ZrFeF7 in P21/c, #14 | r2SCAN+U+rVV10 | cell volume per atom 12 Å³ per atom
Co2Hf2H in Cmce, #64 | DFT (PBEsol) | cell volume per atom 13 Å³ per atom
Cu5TeS4 in P-3m1 | r2SCAN+rVV10 | cell volume per atom 18 Å³ per atom
TiTc3O12 in R3 | DFT (r2SCAN) | cell volume per atom 12 Å³ per atom
CrB in Cmcm | DFT (r2SCAN) | cell volume per atom 8 Å³ per atom [measured: volume 8.50 Å³/atom (diffraction)]
NbOF in P-1, #2, ISPIN = 1 | DFT (r2SCAN) | cell volume per atom 13 Å³ per atom
SbB2O3F3 in P-1, #2 | rev-vdW-DF2 | cell volume per atom 12 Å³ per atom
Mo3Ge2 in I4/mcm, #140 | DFT (r2SCAN) | cell volume per atom 15 Å³ per atom
B2O3 in P1 | r2SCAN+rVV10 | cell volume per atom 16 Å³ per atom [measured: B2O3 (P3121): volume 9.05 Å³/atom (diffraction)]
TiCo3S5 in Cm, #8 | r2SCAN+rVV10 | cell volume per atom 18 Å³ per atom
CuFeC in P-3m1, #164 | DFT (r2SCAN) | cell volume per atom 11 Å³ per atom
BaHf2O5 in C2/m | DFT (r2SCAN) | cell volume per atom 14 Å³ per atom
Al3Er2N5 in Cmc21, #36, ISPIN = 1 | DFT (r2SCAN) | cell volume per atom 12 Å³ per atom
Cd4Hg3Te6I2 in Cm, #8 | r2SCAN+rVV10 | cell volume per atom 36 Å³ per atom
MoBa3OSe4 in C2/m, #12 | DFT (r2SCAN) | cell volume per atom 30 Å³ per atom
Ti4ScLuLi8Te13 in P3m1, #156 | DFT (r2SCAN) | cell volume per atom 25 Å³ per atom
TaIrO5 in P21/c, #14 | r2SCAN+rVV10 | cell volume per atom 11 Å³ per atom
MoNb2O7 in C2/c, #15 | HSE06+D3 | cell volume per atom 12 Å³ per atom
RhYO3 in Pnma, #62 | r2SCAN+rVV10 | cell volume per atom 11 Å³ per atom
CoGaAl2 in Cm | DFT (r2SCAN) | cell volume per atom 14 Å³ per atom
Y3O4 in Pnma, #62 | DFT (r2SCAN) | cell volume per atom 13 Å³ per atom
MoSbO5 in Cc, #9 | r2SCAN+rVV10 | cell volume per atom 12 Å³ per atom
Bi3Rh in Im-3, #204 | r2SCAN+rVV10 | cell volume per atom 28 Å³ per atom
Au2InSn2Si3 in C2/m | DFT (r2SCAN) | cell volume per atom 23 Å³ per atom
MnYTe3 in P-1, #2 | r2SCAN+rVV10 | cell volume per atom 35 Å³ per atom
CuPd2Ni2 in I4/mmm, #139 | DFT (r2SCAN) | cell volume per atom 13 Å³ per atom
W3N5 in Pbca, #61 | DFT (r2SCAN) | cell volume per atom 11 Å³ per atom
BaSb2Te4 in I-42d, #122 | HSEsol | cell volume per atom 36 Å³ per atom
Fe6Ba2O11 in P-6, #174 | r2SCAN+U | cell volume per atom 15 Å³ per atom [measured: Fe6Ba2O11 (Pnnm): volume 13.97 Å³/atom (diffraction)]
In33As28S7 in R3, #146 | r2SCAN+rVV10 | cell volume per atom 28 Å³ per atom
MgAl2O4 in Cmmm | DFT (r2SCAN) | cell volume per atom 10 Å³ per atom [measured: MgAl2O4 (Fd-3m): volume 9.87 Å³/atom (diffraction)]
CrTaTi in Cmcm, #63 | DFT (r2SCAN) | cell volume per atom 16 Å³ per atom